[GW (G0W0@PBE)] gallium aluminum arsenide (Ga2AlAs3) in I-4m2, #119, +1.2% biaxial strain parallel to (001): computed band gap = 1.52 eV
[PBEsol+DMFT] rhombohedral FeLaO3 in R-3c, #167: largest lasting magnetic moment of any d shell in the paramagnetic regime = 4.638 μ_B, largest instantaneous d-shell magnetic moment = 4.671 μ_B
[r2SCAN+D3(BJ)] C27H20OS2 in P-1: electron band mass = 4.72 mₑ
[PET-OMat-S (machine-learned potential)] CoRh6Ni intermetallic in I4/mmm, #139: ΔHf = 0.05 eV per atom
[r2SCAN+D3(BJ)] RbInAsH in P63mc: computed band gap = 1.11 eV
[MACE-MPA-0 (machine-learned potential)] TiZrSnBaO6 in P4mm, #99, -1.5% biaxial strain parallel to (001): strain energy per atom = 3.047 meV per atom, average in-plane stress (σxx + σyy)/2 (tensile > 0) = -2.189 GPa
[HSE06+D3] tungsten molybdenum selenide (WMo3Se8) in P-6m2, #187, -3% biaxial strain parallel to (0001): lattice parameter a = 3.166 angstrom, lattice parameter c = 26.52 angstrom, theoretical density = 7.960 g/cc, average distance from each atom to its closest neighbor = 2.490 angstrom, minimum distance from Mo to its nearest neighbors = 2.488 angstrom, maximum distance from Mo to its first-shell neighbors = 2.488 angstrom
[PBEsol] GaLaB2O6 in R-3, #148, at the lattice parameters of YGaB2O6: shear modulus (VRH average) = 53.35 GPa, aggregate Young's modulus Y (VRH) = 147.7 GPa, stiffness matrix element C11 = 380.5 GPa, stiffness matrix element C12 = 196.4 GPa, stiffness matrix element C13 = 170.6 GPa
[PBEsol] OsPd8 intermetallic in I4/mmm, #139 (remark: doubtful: two programs disagree under PBEsol): magnetic moment = 0.15 μB per atom
[SevenNet-l3i5 (machine-learned potential)] scandium sulfide (Sc2S3) in Fddd, #70, +1.2% biaxial strain parallel to (001): average volume per atom = 21.9 Å^3/atom
[optB88-vdW] M'-TaYO4 in P2/c, #13: electron band mass = 1.70 mₑ
[r2SCAN+D3(BJ)] ScHSSe in Cmc2_1, #36, +3% biaxial strain parallel to (010): absorption edge at α = 10 μm⁻¹ = 2.550 eV, reflectance (589 nm) = 23.23 %, n at 589 nm = 2.854, n at 193 nm = 1.708, k at 193 nm = 1.038
[PET-OMAD-S (machine-learned potential)] Lu3Ru2Al intermetallic in P4/mmm, #123, -1.2% biaxial strain parallel to (001): average volume per atom = 18.8 Å^3/atom
[r2SCAN] magnesium molybdenum selenide (Mg2MoSe5) in Cmcm, #63, at 15 GPa (remark: doubtful): n at 589 nm = 2.507
[r2SCAN] Ag4Au5Cu intermetallic in P2/m, #10: average volume per atom = 16.9 Å^3/atom
[PBEsol] palladium nickel silicide (PdNi2Si2) in I4/mmm, #139: average volume per atom = 12.8 Å^3/atom
[mBJ] LaYO3 in Pm-3m: reflectance (589 nm) = 21.70 %, n at 589 nm = 2.714, k at 589 nm = 0.267, n at 193 nm = 1.662, k at 193 nm = 1.317
[vdW-DF-cx] GeF4 in C2/c, #15: average volume per atom = 14.0 Å^3/atom; vs observed: GeF4 (I-43m): volume 16.50 Å³/atom (diffraction)
[SCAN] cadmium aluminum hydride (CdAlH5) in Immm, #71 (remark: doubtful: the gap is so narrow that the bands may be crossed or inverted): computed direct gap Eg,dir = 1.212 eV
[SevenNet-0 (machine-learned potential)] Ta3W4 intermetallic in R3m, #160: average volume per atom = 16.9 Å^3/atom
[r2SCAN] SnSiGeO6 in P1: lattice parameter a = 4.878 angstrom, length of lattice vector b = 5.184 angstrom, lattice parameter c = 5.754 angstrom, theoretical density = 4.051 g/cc, average distance from each atom to its closest neighbor = 1.698 angstrom, minimum distance from Si to its nearest neighbors = 1.614 angstrom
[v2-sregTM] Pd5Cu3 intermetallic in P4/mmm, #123: D(E) averaged from about 0.2 eV below to about 0.2 eV above EF = 1.035 states/eV per atom
[r2SCAN] Ga10Ni2NbTaTi2 in I4/mmm, #139: D(E) averaged from about 0.4 eV below to about 0.4 eV above EF = 0.645 states/eV per atom
[HSE06] lanthanum lutetium aluminum oxide (LaLuAl2O6) in P4/mmm, #123, at 6 GPa: average volume per atom = 10.0 Å^3/atom